Crystal  Symmetry  System  Theory  Remark  Result  experiment
double perovskite Cs2CuBiCl6  Fm-3m, No. 225  -  PBE+D3  -  harmonic average of the effective mass of holes over crystal directions 0.503 m0  -
hexagonal ScTaGeO  P-6m2, No. 187  -  DFT-PBEsol  -  mass per unit volume 9.176 g/cm³; average distance from each atom to its closest neighbor 2.403 Å; lattice constant a 3.118 Å; c lattice constant 13.52 Å; mean Ge-site bond distance (CN = 6) 2.747 Å  -
orthorhombic ordered Cd0.8Hg0.2Te  Imm2, No. 44  -  DFT (LDA)  -  heat of formation -0.20 eV/atom  -
monoclinic ordered In0.25Ga0.25Al0.5N  Pm, No. 6  +2.25% biaxial strain parallel to (010)  SevenNet-0 (machine-learned potential)  -  average volume per atom 12.6 Å3/atom  -
tetragonal CuSnO2  P4mm, No. 99  -  vdW-DF-cx  doubtful: it relaxed to a cell whose proportions differ from the given one's by over 8%  average DOS within approximately ±0.2 eV of the Fermi level 0.464 states/eV per atom; mean carrier speed at the Fermi energy 3.278 10⁵ m/s  -
Zn2SeTe  Pm  -  SCAN  -  calculated band-gap energy 1.34 eV  ZnSe0.5Te0.5 (alloy, F-43m): band gap = 2.3 eV
Ga2Te5  I4/m  -  DFT-PBEsol  without LO-TO splitting  ω_max(Γ) 227 1/cm  -
orthorhombic magnesium chromite  Cmc2_1, No. 36  uniaxial strain ∥ [001]: +1%  DFT-PBE  -  maximum distance from O to its first-shell neighbors 2.272 Å; avg. transverse strain εT -0.235 %  -
monoclinic ordered MgGe0.5Si0.5N2  P2_1, No. 4  -  PET-OMAD-S (machine-learned potential)  without LO-TO splitting  ω_max(Γ) 885 1/cm  -
Hf3W3Ga2  R32  +1% biaxial strain in the (0001) plane  PET-OMat-S (machine-learned potential)  -  strain energy per atom 1.476 meV atom⁻¹; mean in-plane stress (negative in compression) 1.442 GPa  -
orthorhombic Ag5PS4I2  Amm2, No. 38  -1% biaxial strain parallel to (001)  r2SCAN+D3(BJ)  -  strain energy per atom 0.700 meV atom⁻¹; mean in-plane stress (negative in compression) -0.468 GPa  -
ScSbSeTe2  -  2D slab  hybrid DFT (HSE06)  doubtful  ionization potential 6.02 eV  -
rhombohedral thallium arsenic selenide  R3m, No. 160  -  B3PW91  -  calculated band-gap energy 1.19 eV  band gap = 1.3 eV
monoclinic Co3Pd2Si10  C2/m, No. 12  -  MACE-MPA-0 (machine-learned potential)  -  stiffness matrix element C44 56.79 GPa; ν (Hill average) 0.368; polycrystalline longitudinal sound velocity 6.776 km s⁻¹; transverse sound velocity vt of the polycrystalline aggregate 3.096 km s⁻¹; elastic Debye temperature θD 429.0 K  -
trigonal GeSi2  P-3m1, No. 164  uniaxial strain ∥ [1-100]: -1.2%  PET-MAD-S 1.6 (machine-learned potential)  -  strain energy per atom 1.206 meV atom⁻¹; uniaxial stress (tension positive) -1.573 GPa  -
rutile FeF2  P42/mnm  -  WC  -  calculated minimum direct band gap 0.528 eV  -
orthorhombic ordered AlP0.5As0.25Sb0.25  Pmm2, No. 25  pressure: 2 GPa  DFT-PBEsol  -  average volume per atom 22.5 Å3/atom  -
tetragonal HfZrNbN3  I4mm, No. 107  -  DFT-PBEsol  -  average volume per atom 11.2 Å3/atom  -
CdHgSSe  P3m1  +2% biaxial strain in the (0001) plane, other dimensions held  Stillinger-Weber (force field)  -  strain energy per atom 8.623 meV atom⁻¹; mean in-plane stress (negative in compression) 2.521 GPa  -
SnMgO2  -  2D slab, -2% equibiaxial in-plane strain  DFT-PBE  -  electron affinity χ 2.92 eV  -
hexagonal BaTiS3  P63/mmc  -  DFT-PBE  -  average volume per atom 23.5 Å3/atom  volume = 22.92 Å³/atom (diffraction)
monoclinic AgCuIn  Cm, No. 8  +1% biaxial strain parallel to (001)  DFT (r2SCAN)  -  average volume per atom 16.9 Å3/atom  -
TaMoSeTe3  -  2D slab, +1% in-plane uniaxial strain perpendicular to the shortest lattice vector  MACE-MPA-0 (machine-learned potential)  -  strain energy per atom 0.660 meV atom⁻¹; uniaxial stress (tension positive) 0.570 N/m  -
trigonal ordered AlP0.5Sb0.5  P3m1, No. 156  -  PET-MAD-S 1.6 (machine-learned potential)  -  wavenumber of the lowest-lying optical phonon at the Brillouin zone centre (negative if imaginary) 77.49 1/cm  -
trigonal TaSSe  P3m1, No. 156  -  PBE+D3(BJ)  without LO-TO splitting  ω_max(Γ) 357 1/cm  -
Pb2AlTaO6  P4/mmm  -  DFT-PBE  -  bulk modulus 175 GPa  -
monoclinic Fe5Co3B4  Cm, No. 8  -  DFT (LDA)  -  shortest Co–neighbor distance in the first coordination shell 2.095 Å; maximum distance from Co to its first-shell neighbors 2.633 Å  -
cubic scandium  Fm-3m, No. 225  -  DFT (r2SCAN)  -  average volume per atom 25.1 Å3/atom  volume = 23.41 Å³/atom (diffraction)
InGaS2  P-6m2  -  PBE+D4  -  CBM effective mass 0.15 m0  -
trigonal Ge2BiGaTe5  P3m1, No. 156  -1.5% biaxial strain parallel to (0001)  DFT (LDA)  -  calculated band-gap energy 0.00 eV  -
tetragonal Ni2SeO  P4/mmm, No. 123  pressure: 2.5 GPa  WC  -  average DOS within approximately ±0.2 eV of the Fermi level 0.875 states/eV per atom; mean carrier speed at the Fermi energy 4.477 10⁵ m/s; spin polarization around the Fermi energy -7.51 %; highest spin magnetic moment among all atomic sites 0.538 Bohr magnetons  -
monoclinic Be3Mn5Co4O16  C2, No. 5  -  PBE+U  -  lattice constant a 7.900 Å; unit cell dimension b 7.895 Å; c lattice constant 8.483 Å; β (conventional cell) 90.20 deg  -